Task: estimate the PBEsol result for YIr2Si2 (P4/nmm) (+2.4% uniaxial strain along [001]).
Answer: DOS within ~0.2 eV of E_F 0.536 states/eV per atom, strain energy E_s 4.982 meV per atom and axial stress under uniaxial loading (tensile positive) 4.180 GPa

Q: What does PBEsol give for trigonal Bi2CF2 (P-3m1)?
A: The C44 is 39.07 GPa, the polycrystalline Poisson's ratio ν (Hill average) is 0.299, the polycrystalline longitudinal sound velocity is 3.410 km/s, the speed of sound (shear waves, polycrystal) is 1.824 km/s and the elastic-constant Debye temperature T_D is 237.1 K.

Task: estimate the MACE-MPA-0 (machine-learned potential) result for A15 V3Ir (biaxially strained by +1.2% in the (110) plane).
Answer: volume 13.6 Å³ per atom
Measurements on unstrained V3Ir (Pm-3n) find a volume of 13.70 Å³/atom (diffraction).

Task: estimate the PET-OMat-S (machine-learned potential) result for monoclinic Ge2Te (C2/m).
Answer: formation enthalpy 0.08 eV atom⁻¹

Task: estimate the MACE-MPA-0 (machine-learned potential) result for monoclinic ordered Hg0.2Zn0.8Se0.2Te0.8 (Cm) (at 4.5 gigapascals).
Answer: volume 27.4 Å³ per atom

Task: estimate the HSE06 result for rhombohedral intermetallic BaHgZn2 (R3m).
Answer: computed energy band gap 0.00 eV

Q: What does PBEsol give for Nb2WSi3C6 (P3m1) (+2% uniaxial strain along [1-100], other dimensions held)?
A: The DOS within ~0.4 eV of E_F is 0.284 states/eV per atom, the strain energy E_s is 5.014 meV per atom and the axial stress under uniaxial loading (tensile positive) is 6.849 GPa.

Q: What does HSE06 give for cubic intermetallic LiLuNiPb (F-43m) (biaxially strained by +1% in the (001) plane)?
A: The volume is 17.6 Å³ per atom.

Task: estimate the HSE06 result for cubic intermetallic Y3FeIn (Pm-3m) (remark: doubtful: it includes the strain energy of another functional's geometry).
Answer: formation enthalpy 0.18 eV atom⁻¹

Task: estimate the PBEsol result for orthorhombic TiSSe (I212121) (uniaxial strain ε = +1% along [010]).
Answer: static dielectric constant ε_0 12.3

Task: estimate the LDA result for trigonal Ga3Al3As2Sb4 (P3m1).
Answer: formation enthalpy -0.17 eV atom⁻¹

Q: What does PBEsol give for V2TaNbO8 (Cmm2) (spins ferromagnetic)?
A: The formation enthalpy is -2.66 eV atom⁻¹.

Q: What does r2SCAN give for alpha-CTa2 (P-3m1)?
A: The volume is 13.8 Å³ per atom.
As measured, CTa2 (P-3m1) has a volume of 13.77 Å³/atom (293 K, diffraction).

Task: estimate the r2SCAN result for cubic MnRhCoGe (manganese rhodium cobalt germanide) (F-43m) (uniaxial strain ε = -2% along [111]).
Answer: computed energy band gap 0.00 eV

Q: What does LAK give for tetragonal Co2PdGeSi2 (P4/mmm) (at 12 gigapascals)?
A: The R at 589 nm is 51.43 %, the refractive index at 589 nm is 2.684, the optical constant k at λ = 589 nm is 2.921, the refractive index at 193 nm is 2.804 and the optical constant k at λ = 193 nm is 2.196.

Q: What does PET-OMat-S (machine-learned potential) give for Pd2Pt2Ni7 (C2/m)?
A: The lowest Γ-point phonon frequency excluding acoustic modes (imaginary reported as negative) is 70.30 cm⁻¹.